PtNi₄ (I4/m), (001) in-plane biaxial strain of +1.6%
functional: MACE-MPA-0 (machine-learned potential)
volume per atom: 12.1 A^3/atom

GaTlF6 (R-3)
functional: r²SCAN
volume per atom: 13.3 A^3/atom

C₂H₇ClN₄O₅ (P2₁/c), at p = 4 GPa
functional: r2SCAN+D3(BJ)
volume per atom: 8.1 A^3/atom

TaNbAs2 (P3m1)
functional: r²SCAN
volume per atom: 18.7 A^3/atom

LaY₂Co₄Pb₂ (C2/m)
functional: GGA-PBEsol
volume per atom: 19.8 A^3/atom

alpha-NO₂
functional: r2SCAN+D3(BJ)
volume per atom: 12.2 A^3/atom
experiment: volume = 12.94 Å³/atom (100 K, diffraction)

CdZn₃SnO₆ (R3m)
functional: WC
volume per atom: 12.7 A^3/atom

Mg₂TaN₃ (C2/c), uniaxially strained by -1.5% along [010]
functional: MACE-MPA-0 (machine-learned potential)
volume per atom: 12.4 A^3/atom

Mg₂NiAl (P6₃/mmc), uniaxially strained by -1.5% along [11̄00]
functional: r²SCAN
volume per atom: 16.5 A^3/atom

LiPd2Zn (Fm-3m)
functional: MACE-MPA-0 (machine-learned potential)
volume per atom: 14.0 A^3/atom

Zr₆In₂N (P4/mmm), uniaxially strained by +0.5% along [110]
functional: r²SCAN
volume per atom: 20.2 A^3/atom

BaNa₄Y₄ (I4/mmm)
functional: HSE
volume per atom: 36.8 A^3/atom

Mg₂Co₂CuO₅ (Amm2)
functional: GGA-PBEsol
remark: doubtful: it relaxed to a cell whose proportions differ from the given one's by over 8%
volume per atom: 9.8 A^3/atom

BaSrCr₄O₈ (P3̄1m)
functional: rigid-ion Morse (force field)
remark: doubtful: it relaxed to a cell whose proportions differ from the given one's by over 8%
volume per atom: 14.8 A^3/atom

GaAl3P4 (Amm2)
functional: PET-OMat-S (machine-learned potential)
volume per atom: 20.9 A^3/atom

CdBe₄S₂Se₃ (Imm2)
functional: PET-OMAD-S (machine-learned potential)
volume per atom: 17.6 A^3/atom

Pt2PbSi2 (P63/mmc)
functional: HSE03+SOC
volume per atom: 18.3 A^3/atom

Fe6C3N2 (R-3m), at 6 GPa
functional: r2SCAN+rVV10
volume per atom: 8.8 A^3/atom

Ga₄P₃N (Pm3̄m)
functional: GGA-PBEsol
volume per atom: 14.9 A^3/atom

Mg₂Pb₂ZnSe₅ (Imm2)
functional: r2SCAN-L
volume per atom: 30.2 A^3/atom

CsMg₄SbAs₂ (P4/mmm)
functional: mBEEF
volume per atom: 29.2 A^3/atom

V₆Cu₃Ag (Amm2), (100) in-plane biaxial strain of -2%
functional: GGA-PBEsol
volume per atom: 12.7 A^3/atom

NbTa₂W₈ (C2/m)
functional: HISS
volume per atom: 16.2 A^3/atom

AlSF (P21/m)
functional: rev-vdW-DF2
volume per atom: 19.0 A^3/atom

Ca2SnO4 (Pbam), -1.5% biaxial strain in the (001) plane
functional: HSE
volume per atom: 12.8 A^3/atom
experiment: unstrained Ca2SnO4 (Pbam): volume = 13.02 Å³/atom (diffraction)

PdNi6Cu2In3 (P3m1)
functional: GGA-PBEsol
volume per atom: 13.2 A^3/atom

Al5Te6 (C2/m)
functional: DFT-LDA
volume per atom: 25.0 A^3/atom

Cu₃AgZn₂Si₂Te₈ (C2)
functional: GGA-PBEsol
volume per atom: 26.8 A^3/atom

MgHfPtZn (P4₂/mmc), (001) in-plane biaxial strain of +2.4%
functional: mBEEF
volume per atom: 16.8 A^3/atom

R-Nb₂O₅ (C2/m), uniaxially strained by +2.4% along [001]
functional: GGA-PBEsol
volume per atom: 14.1 A^3/atom
experiment: unstrained Nb2O5 (C2/m): volume = 14.64 Å³/atom (diffraction)

Ba₂WCuO₆ (I4/mmm)
functional: r²SCAN
volume per atom: 13.5 A^3/atom
experiment: Ba2WCuO6 (I4/m): volume = 13.37 Å³/atom (diffraction)

matlockite-type BaFCl (P4/nmm)
functional: DFT-LDA
volume per atom: 21.7 A^3/atom
experiment: volume = 23.25 Å³/atom (diffraction)